Simulation summary

formula & symmetry & case & method & remark & result & experiment \\
\hline
monoclinic Mg₂TaN₃ & C2/c & uniaxially strained by -1.5% along [010] & HSE & - & longest N bond length in the first coordination shell 2.233 angstrom; average lateral strain 0.518 % & - \\
La4ZnCd2HgSi4 & C2 & at 3 GPa & PET-OMAD-S (machine-learned potential) & - & atomic volume 22.6 Å³ per atom & - \\
Sr2Mn4PbSi3 & Amm2 & on the lattice of Sr2Mn4Si3Ge & BEEF-vdW & - & density of states N(E) averaged over approximately EF ± 0.2 eV 0.475 states/eV per atom; degree of spin polarisation around EF 9.65 %; largest local spin magnetic moment μ_spin 2.034 μB & - \\
tetragonal Ni₁₂AlSb₃ & P4/mmm & - & GGA-PBEsol & - & elastic constant C33 277.5 GPa; elastic constant C44 101.5 GPa; ν (Hill average) 0.309; polycrystalline P-wave velocity 5.735 km/s; isotropic aggregate VS 3.013 km/s; Debye temperature from elastic constants 437.6 K & - \\
monoclinic Ca₂CrVO₆ & C2/m & at the lattice parameters of Ca₂CrTaO₆ & GGA-PBEsol & - & net magnetization 0.29 μB per atom & - \\
orthorhombic SrNb₂O₅ & Cmmm & - & GGA-PBEsol & - & isotropic aggregate VS 4.174 km/s; Debye temperature from elastic constants 600.8 K & - \\
trigonal Al₆N₂P₃As & P3m1 & - & GAM & - & spectral reflectance at 589 nm 24.58 %; optical constant n at 589 nm 2.962; extinction coefficient k at 589 nm 0.110; optical constant n at 193 nm 1.841; extinction coefficient k at 193 nm 2.514 & - \\
LiAgInTaTe4 & P222 & - & PET-OMAD-S (machine-learned potential) & - & lowest ω_opt(Γ) (< 0 if imaginary) 18.77 cm^-1 & - \\
orthorhombic C₂Cl₄N₃P & Cmcm & at 6 GPa & r2SCAN+D3(BJ)-ATM & - & atomic volume 15.6 Å³ per atom & - \\
cubic CO₂ & Pa-3 & - & r2SCAN+D3(BJ) & doubtful: two programs disagree under rVV10 & atomic volume 13.8 Å³ per atom & volume = 14.82 Å³/atom (150 K, diffraction) \\
triclinic CrCu₄ & P-1 & - & BEEF-vdW & not the ground state; doubtful: it includes the strain energy of another functional's geometry & enthalpy of formation 0.20 eV atom⁻¹ & - \\
Pb2SnSiP4 & I-4 & - & PET-OMAD-S (machine-learned potential) & without LO-TO splitting & highest Γ-point phonon frequency 463 cm^-1 & - \\
orthorhombic Ta₂Nb₃Ag & Cmmm & - & MACE-MPA-0 (machine-learned potential) & without LO-TO splitting & highest Γ-point phonon frequency 186 cm^-1 & - \\
monoclinic Sr₂Fe₂BiSbN & Cm & at the lattice parameters of Sr₂Fe₂BiAsN & r²SCAN & - & net magnetization 0.03 μB per atom & - \\
cubic Tl₂WBr₆ & Fm-3m & (111) biaxial strain, ε = -3% & vdW-DF3-opt1 & - & density of states N(E) averaged over approximately EF ± 0.2 eV 0.944 states/eV per atom; ΔE vs. the undeformed cell 9.335 meV/atom; mean in-plane stress (negative in compression) -1.910 GPa & - \\
monoclinic PdNiGe₂ & P2₁/m & -3.6% [001] uniaxial strain, lateral dimensions fixed & HISS & - & density of states N(E) averaged over approximately EF ± 0.2 eV 0.212 states/eV per atom & - \\
monoclinic RhCo₂Ni₈ & C2/m & (010) biaxial strain, ε = -1.6% & PET-OMat-S (machine-learned potential) & - & ΔE vs. the undeformed cell 4.524 meV/atom; mean in-plane stress (negative in compression) -4.226 GPa & - \\
trigonal SiO₂ & P-3m1 & - & rVV10 & - & bulk modulus 91 GPa & SiO2 (amorphous, fused silica): bulk modulus = 38 GPa \\
Ti2Ru3IrCo2 & Pmm2 & - & r²SCAN & - & D_calc 10.88 g/cm^3; average nearest-neighbor distance 2.616 angstrom; lattice constant a 3.762 angstrom; unit-cell parameter b 3.879 angstrom; length of lattice vector c 7.418 angstrom; avg. NN distance at the Ti site (12 neighbors) 2.676 angstrom & - \\
orthorhombic MnFe₃PtNi₃ & Imm2 & (001) biaxial strain, ε = +1% & r²SCAN & - & atomic volume 12.3 Å³ per atom & - \\
tetragonal MnCu₃Zn₄ & P4/mmm & - & GGA-PBEsol & - & net magnetization 0.33 μB per atom & - \\
orthorhombic Mg₃S₂Se & Imm2 & - & GGA-PBEsol & - & atomic volume 23.7 Å³ per atom & - \\
W2MoS2Se2Te2 & P3m1 & +3% biaxial strain in the (0001) plane & LDA & - & atomic volume 21.7 Å³ per atom & - \\
tetragonal Pb₃Ge₂Sn & I-4m2 & (001) biaxial strain, ε = -1.5% & r²SCAN & - & lattice constant a 4.457 angstrom; length of lattice vector c 20.30 angstrom; D_calc 7.293 g/cm^3; average nearest-neighbor distance 2.757 angstrom; smallest first-neighbour distance of germanium 2.693 angstrom; longest Ge bond length in the first coordination shell 2.748 angstrom & - \\
orthorhombic WV₂C & Cmcm & uniaxially strained by +1% along [100] & r²SCAN & - & longest V bond length in the first coordination shell 2.399 angstrom; average lateral strain -0.323 % & - \\
Ca4AsS2Cl & I4/mmm & - & GGA-PBEsol & - & Debye temperature from elastic constants 394.2 K & - \\
tetragonal HgHF & P4/nmm & - & TPSS & - & calculated band gap 0.00 eV & - \\
Ag2GaBSe4 & Aem2 & - & GGA-PBEsol & - & atomic volume 21.7 Å³ per atom & - \\
orthorhombic Mn₄Pt₂CuAg & C222 & (001) biaxial strain, ε = +1% & GGA-PBEsol & - & net magnetization 0.02 μB per atom & - \\
tetragonal FeGe₂ & I4/mcm & uniaxially strained by -1.5% along [001] & r²SCAN & - & lattice constant a 5.934 angstrom; length of lattice vector c 4.835 angstrom; D_calc 7.845 g/cm^3; average nearest-neighbor distance 2.506 angstrom; smallest first-neighbour distance of iron 2.418 angstrom; longest Fe bond length in the first coordination shell 2.550 angstrom & unstrained FeGe2 (CuAl2 type, I4/mcm): a = 5.911, c = 4.951 Å; unstrained FeGe2 (tetragonal, I4/mcm): density = 7.7 g/cm³ \\
monoclinic BaCuNiF₆ & C2 & - & GGA-PBEsol & - & lattice constant a 5.457 angstrom; unit-cell parameter b 8.959 angstrom; length of lattice vector c 5.535 angstrom; D_calc 4.588 g/cm^3; average nearest-neighbor distance 2.015 angstrom; conventional unit-cell parameter β 92.06 degrees & - \\
InCl₃ & - & atomically thin sheet & GGA-PBEsol & - & E_vac − E_VBM 8.14 eV & - \\